r2SCAN gives Co1 Ni3 Ru3 [Imm2] a volume of 12.0 Å³/atom.
HSE06 gives a P$_{N}$ center (next to 6 Nb) in N4 Nb3 Zr1 [P$\bar{6}$m2] (substitution level 1/16) a density of states within about 0.4 eV of the Fermi level of 0.201 states/eV per atom.
Measurements on N2 O1 Ta1 Y1 (alloy, Pnma) find a band gap of 2.1 eV (diffuse reflectance). DD-r2SCANH predicts that N2 O1 Ta1 Y1 [Ima2] has a calculated band gap of 1.94 eV.
r2SCAN+SOC gives Pd1 Ta1 [P4/mmm] a volume of 16.0 Å³/atom.
PBEsol gives a Ni$_{Co}$ center in L12 TiCo$_3$ (substitution level 1/24) a density of states within about 0.4 eV of the Fermi level of 1.338 states/eV per atom, a spin polarisation near the Fermi level of -11.78 %, a net spin moment of the cell of 4.617 μB and a largest spin moment on one atom of 0.273 μB.
PBEsol gives a neutral Si-on-Ru antisite (14-fold site) in WRu5Si4 [P4/mmm] (40-atom cell, from the pure elements) a defect formation energy of 3.56 eV.
LDA predicts that the (10$\bar{1}$0) surface plane of In1 Mg1 Ni2 [P6$_3$/mmc] (d$_{slab}$ = 11.1 Å) has a calculated band gap of 0.00 eV.
r2SCAN predicts that the (1 0 0) surface plane of ordered Cd$_{0.5}$Zn$_{0.5}$S [Pmn2$_1$] (d$_{slab}$ = 3.9 Å) has an electron affinity of 3.38 eV.
r2SCAN gives the (0001) surface plane of Ag1 Pd3 [P6$_3$/mmc] (d$_{slab}$ = 4.6 Å) a density of states within about 0.2 eV of the Fermi level of 1.325 states/eV per atom.
LDA+U predicts that P1 Pt1 Tm1 [P$\bar{6}$m2] has a density of states within about 0.2 eV of the Fermi level of 1.440 states/eV per atom, a mean Fermi velocity of 1.931 10⁵ m/s, a spin polarisation near the Fermi level of -70.67 % and a largest spin moment on one atom of 1.238 μB.
vdW-DF2 predicts that Ge1 Ni1 Pt5 Si2 [I$\bar{4}$m2] has a density of states within about 0.2 eV of the Fermi level of 0.317 states/eV per atom.
TASK predicts that an Ir$_{Al}$ center in B2 nickel monoaluminide (substitution level 1/16) has a density of states within about 0.4 eV of the Fermi level of 0.391 states/eV per atom.
PET-OMat-S (machine-learned potential) gives Ba1 Ge3 Se2 Te2 [Pm] (remark: doubtful: the cell and its end members may not have kept one structure) an energy of mixing from BaGe3Se4 and BaGe3Te4 in the Pm structure of -18.69 meV/atom.
r2SCAN+rVV10 gives BaSr3Cu2As2O2 [Pm] a hole mass (harmonic mean over directions) of 0.337 m_e and an energy of mixing from Ba2CuAsO and Sr2CuAsO in the P21/m structure of 18.08 meV/atom.
In experiments on Al1 C1 Ta2 (211 MAX phase, P63/mmc), the band gap is 0 eV (a metal, no gap). LDA predicts that Al1 C1 Ta2 [Cmcm] has a calculated band gap of 0.00 eV.
r2SCAN gives a neutral Zn$_{i}$ center in S5 Se1 Zn6 [Cm] (36 atoms/cell) (remark: doubtful) a calculated widest gap near the Fermi level of 1.014 eV.